{"formula": "Zr2HfC3", "sg": "I4/mmm", "xc": "PET-MAD-S 1.6 (machine-learned potential)", "volume [Å³/atom]": 12.9}
{"formula": "BaSi6N8", "sg": "Imm2", "case": "+3.6% shear strain between [001] and [010]", "xc": "HSE06@PBE", "theoretical bandgap energy [eV]": 4.58}
{"formula": "Ga2TeSe", "case": "2D slab", "xc": "PBEsol", "lowest optical phonon frequency at Γ (imaginary shown as negative) [cm^-1]": 47.93}
{"formula": "anhydrite (CaSO4)", "sg": "Cmcm, No. 63", "case": "-2.4% (001) biaxial strain, out-of-plane dimension fixed", "xc": "HSE06@PBE", "theoretical lowest direct band-gap energy E_dir [eV]": 8.949}
{"formula": "tetragonal Hg5Te3S2", "sg": "I4/mmm, No. 139", "xc": "PET-OMAD-S (machine-learned potential)", "volume [Å³/atom]": 24.7}
{"formula": "monoclinic VO2", "sg": "P21/c, No. 14", "case": "same cell size and shape as HfO2", "xc": "PBEsol", "mean nearest-neighbor separation [angstrom]": 1.804, "average nearest-neighbor distance at the 7-coordinate V site [angstrom]": 2.193}
{"formula": "trigonal CdZnTe2", "sg": "P3m1, No. 156", "case": "(0001)-plane biaxial strain: -1.6%", "xc": "PBE", "cell parameter a [angstrom]": 4.437, "lattice parameter c [angstrom]": 7.529, "ρ [g/cm^3]": 5.602, "mean nearest-neighbor separation [angstrom]": 2.715, "minimum first-shell coordination distance d_min of Te [angstrom]": 2.676, "longest Te–X distance (X = first-shell neighbor) [angstrom]": 2.847}
{"formula": "cubic RbTlPtI6", "sg": "F-43m, No. 216", "xc": "PBEsol", "ρ [g/cm^3]": 6.237, "mean nearest-neighbor separation [angstrom]": 2.934, "cell parameter a [angstrom]": 10.99, "average nearest-neighbor distance at the 12-coordinate Tl site [angstrom]": 3.886}
{"formula": "monoclinic Ba2Sr2Sn3Si5", "sg": "Cm, No. 8", "case": "(001)-plane biaxial strain: -3%", "xc": "r2SCAN", "volume [Å³/atom]": 27.8}
{"formula": "hexagonal Sc2TaBiN4", "sg": "P-6m2, No. 187", "case": "-1.5% uniaxial strain parallel to [1-100]", "xc": "PBE", "average Poisson strain [%]": 0.388}
{"formula": "CuSe", "sg": "P4/nmm", "case": "+1.6% uniaxial strain along [110], other dimensions held", "xc": "PBE+D3(BJ)", "electronic density of states near the Fermi level (within about 0.2 eV) [states/eV per atom]": 0.697, "Fermi-surface average of vF [10⁵ m/s]": 4.591, "strain energy [meV per atom]": 0.937, "uniaxial stress (+ tensile, − compressive) [GPa]": 1.243}
{"formula": "B2 ScAl", "case": "(111)-plane biaxial strain: +3%", "xc": "PBEsol", "electronic density of states near the Fermi level (within about 0.2 eV) [states/eV per atom]": 0.450, "Fermi-surface average of vF [10⁵ m/s]": 4.488, "strain energy [meV per atom]": 21.11, "average in-plane stress (σxx + σyy)/2 (tensile > 0) [GPa]": 5.702}
{"formula": "orthorhombic InS", "sg": "Pnnm, No. 58", "xc": "PBEsol", "remark": "without LO-TO splitting", "highest Γ-point phonon frequency [cm^-1]": 318, "measured": "highest zone-centre phonon 317.6 cm⁻¹ (single crystal, 300 K, Raman scattering)"}
{"formula": "tetragonal MgZnO2", "sg": "P-4m2, No. 115", "case": "(110)-plane biaxial strain: -0.8%", "xc": "r2SCAN", "directional harmonic mean hole mass ⟨1/mh*⟩⁻¹ [m0]": 0.903, "strain energy [meV per atom]": 0.539, "average in-plane stress (σxx + σyy)/2 (tensile > 0) [GPa]": -0.875}
{"formula": "rhombohedral TlAg3O2", "sg": "R-3m, No. 166", "case": "under 7.5 GPa", "xc": "PBEsol", "volume [Å³/atom]": 17.5}
{"formula": "orthorhombic BiSbSe4", "sg": "Cmcm, No. 63", "xc": "PBEsol", "volume [Å³/atom]": 32.3}
{"formula": "trigonal Al4Se3S", "sg": "P3m1, No. 156", "xc": "PBE+D3", "conduction-band effective mass [m0]": 0.49}
{"formula": "orthorhombic Cd2Zn3Se4Te", "sg": "Imm2, No. 44", "case": "(001)-plane biaxial strain: +3%", "xc": "Stillinger-Weber (force field)", "strain energy [meV per atom]": 12.94, "average in-plane stress (σxx + σyy)/2 (tensile > 0) [GPa]": 2.586}
{"formula": "face-centered cubic Pt", "xc": "PBEsol", "volume [Å³/atom]": 15.0, "measured": "volume 15.08 Å³/atom (diffraction)"}
{"formula": "orthorhombic Sr2HfTiO6", "sg": "Pmm2, No. 25", "case": "(001)-plane biaxial strain: +1.2%", "xc": "PBEsol", "longest Ti–X distance (X = first-shell neighbor) [angstrom]": 2.180, "strain perpendicular to the (001) plane [%]": -0.836}
{"formula": "cubic SnAsO3", "sg": "Fm-3m, No. 225", "xc": "AM05", "volume [Å³/atom]": 12.2}
{"formula": "HfMo2N3", "sg": "P-3m1", "xc": "PET-OMat-S (machine-learned potential)", "energy relative to the ordered P-6m2 structure [meV per atom]": -3.709}
{"formula": "orthorhombic Pd2GeSi", "sg": "Pmn21, No. 31", "xc": "PET-OMat-S (machine-learned potential)", "K0 [GPa]": 135}
{"formula": "orthorhombic Pb2Si3C2Ge3", "sg": "Imm2, No. 44", "xc": "MS2", "electronic density of states near the Fermi level (within about 0.2 eV) [states/eV per atom]": 0.271}